{"formula": "CuIn", "sg": "#194", "case": "-1.5% [1-100] uniaxial strain", "xc": "MACE-MPA-0 (machine-learned potential)", "min. optical phonon freq. at Γ (imag. as negative) [1/cm]": 92.27}
{"formula": "Al2BGaN4", "sg": "#82", "case": "(001)-plane biaxial strain: -1%", "xc": "r2SCAN", "computed minimum direct band gap [eV]": 3.744}
{"formula": "BeS3Zn2", "sg": "#44", "case": "at 3 GPa", "xc": "LDA", "low-frequency dielectric constant": 8}
{"formula": "Fr2K3I2Br3", "sg": "C2/m", "xc": "PET-MAD-S 1.6 (machine-learned potential)", "volume per atom [Å³/atom]": 47}
{"formula": "I2Br", "sg": "C2", "xc": "r2SCAN+D3(BJ)", "min. optical phonon freq. at Γ (imag. as negative) [1/cm]": 27.48}
{"formula": "I4Rb2Se", "sg": "#139", "xc": "RPA@r2SCAN", "formation energy [eV/atom]": -1.1}
{"formula": "trilithium niobate", "sg": "#139", "xc": "PBEsol", "volume per atom [Å³/atom]": 9, "measured": "Li3NbO4 (C2/m): volume 9.39 Å³/atom (20 K, diffraction)"}
{"formula": "Cs3Cu2P2Rb", "sg": "#6", "case": "(100)-plane biaxial strain: -2.4%", "xc": "SevenNet-l3i5 (machine-learned potential)", "remark": "doubtful: it relaxed to a cell whose proportions differ from the given one's by over 8%", "strain-induced change in total energy [meV atom⁻¹]": 2.079, "half-trace of the in-plane stress tensor (compression negative) [GPa]": -0.391}
{"formula": "MgNbIrNi", "sg": "F-43m", "xc": "HSEsol", "computed band gap E_g [eV]": 0.0}
{"formula": "CuI2Rb3", "sg": "#71", "case": "(001)-plane biaxial strain: +1.5%", "xc": "r2SCAN+D3(BJ)-ATM", "strain-induced change in total energy [meV atom⁻¹]": 1.213, "half-trace of the in-plane stress tensor (compression negative) [GPa]": 0.267}
{"formula": "GeSiTa2V2", "sg": "#99", "xc": "HSE06", "computed band gap E_g [eV]": 0.0}
{"formula": "Na2InGaH4", "sg": "Amm2", "case": "+1.6% uniaxial strain along [001]", "xc": "r2SCAN", "maximum distance from Na to its first-shell neighbors [Å]": 2.605, "average lateral strain [%]": -0.174}
{"formula": "GaIn2AlN4", "sg": "I-4", "xc": "PET-OMAD-S (machine-learned potential)", "remark": "without LO-TO splitting", "highest phonon wavenumber at q = 0 (without LO–TO splitting) [1/cm]": 662}
{"formula": "BMgNi3", "sg": "#221", "xc": "r2SCAN", "electron-phonon coupling parameter": 0.786, "mean free path l_e of conduction electrons at 300 K [nm]": 2.562}
{"formula": "rubidium hexabromostannate(IV)", "sg": "#87", "xc": "HSE06", "computed band gap E_g [eV]": 2.4}
{"formula": "AlBiO4", "sg": "#65", "xc": "LAK", "formation energy [eV/atom]": -1.9}